Simulation summary

PBE+U run on zircon VErO4 finished: volume per atom = 13.5 Å³/atom [expt.: volume 13.17 Å³/atom (diffraction)]
BLYP run on zinc-blende CuBr, uniaxial strain ∥ [110]: +0.8% finished: volume per atom = 26.2 Å³/atom [expt.: unstrained CuBr (F-43m): volume 23.09 Å³/atom (diffraction)]
PET-OMAD-S (machine-learned potential) run on Sn2CGe (space group Pmm2) finished: volume per atom = 21.7 Å³/atom
PET-OMat-S (machine-learned potential) run on Al3Ga2As4Sb (space group R3m) finished: volume per atom = 24.9 Å³/atom
DFT (PBE) run on ScInAl2N4 (space group I-4), -1% biaxial strain in the (001) plane finished: volume per atom = 12.7 Å³/atom
PET-MAD-S 1.6 (machine-learned potential) run on SnSi11 (space group C222), +0.75% biaxial strain parallel to (001) finished: volume per atom = 16.6 Å³/atom
RPBE run on Sn2Zn3Pt3 (space group R3m) finished: volume per atom = 20.4 Å³/atom
r2SCAN+D3(BJ) run on bcc Rb, uniaxial strain ∥ [001]: +2% finished: volume per atom = 92.2 Å³/atom [expt.: unstrained Rb (Im-3m): volume 88.14 Å³/atom (77 K, diffraction)]